First-principles data

r2SCAN predicts that Pd2NbIn (space group P4/mmm) has a ΔE_f of -0.39 eV atom⁻¹.
r2SCAN+U predicts that VNiNa2F7 (space group Imma, No. 74) has a ΔE_f of -2.91 eV atom⁻¹.
In experiments on Nd2TeO6 (P212121), the formation enthalpy is -2426 kJ/mol, or -2.794 eV per atom (at 298 K, from vapour pressures and drop calorimetry). r2SCAN gives Nd2TeO6 (space group P2_12_12_1, No. 19) a ΔE_f of -2.70 eV atom⁻¹.
r2SCAN gives Sc3RuCu2 (space group P4/mmm) a ΔE_f of -0.42 eV atom⁻¹.
r2SCAN predicts that LiIrIn2 (space group Fm-3m) has a ΔE_f of -0.40 eV atom⁻¹.
r2SCAN predicts that Al2MnHf (space group P4/mmm, No. 123) has a ΔE_f of -0.36 eV atom⁻¹.
r2SCAN gives CaCu2Ga2 (space group I4/mmm) a ΔE_f of -0.30 eV atom⁻¹.
r2SCAN predicts that SnAuEu (space group Imm2, No. 44) has a ΔE_f of -0.84 eV atom⁻¹.
r2SCAN+U gives Ni3Li3O3F5 (space group Cm, No. 8) a ΔE_f of -2.12 eV atom⁻¹.
r2SCAN+rVV10 predicts that C20H11ClN2O3 (space group P-1, No. 2) has a ΔE_f of -0.09 eV atom⁻¹.
r2SCAN gives La2Ag2GeSi (space group P-6m2) a ΔE_f of -0.67 eV atom⁻¹.
r2SCAN+rVV10 gives Bi2MgCaK2 (space group P-4m2, No. 115) a ΔE_f of -0.74 eV atom⁻¹.
r2SCAN+rVV10 predicts that C15H10Cl2N4O2 (space group P-1, No. 2) has a ΔE_f of -0.07 eV atom⁻¹.
r2SCAN+rVV10 predicts that AgI4 (space group P1, No. 1) has a ΔE_f of -0.09 eV atom⁻¹.
In the lab, GeO (amorphous) shows a formation enthalpy of -60.8 kcal/mol, or -1.32 eV/atom (Knudsen mass spectrometry). r2SCAN predicts that GeO (space group P2_12_12_1, No. 19) has a ΔE_f of -1.17 eV atom⁻¹.
r2SCAN+rVV10 gives CoNbTe2 (space group P21/c) a ΔE_f of -0.37 eV atom⁻¹.
r2SCAN+rVV10 gives CuRb2CsO2 (space group Pnnm, No. 58) a ΔE_f of -1.17 eV atom⁻¹.
r2SCAN gives TaCoP (space group P21/m) a ΔE_f of -0.76 eV atom⁻¹.
r2SCAN+U gives NiAgRbF6 (space group P312, No. 149) a ΔE_f of -1.99 eV atom⁻¹.
r2SCAN+U gives Fe(PO4)F (space group C2/c) a ΔE_f of -2.01 eV atom⁻¹.
r2SCAN gives InAcLaN3 (space group P2_1/m, No. 11) a ΔE_f of -1.00 eV atom⁻¹.
r2SCAN+rVV10 predicts that HgAg2GeSe3S (space group Cm, No. 8) has a ΔE_f of -0.23 eV atom⁻¹.
r2SCAN predicts that TiPuNa2Se4 (space group P2/m, No. 10) has a ΔE_f of -1.56 eV atom⁻¹.
r2SCAN gives Ru2MoMg (space group Fm-3m, No. 225) a ΔE_f of -0.10 eV atom⁻¹.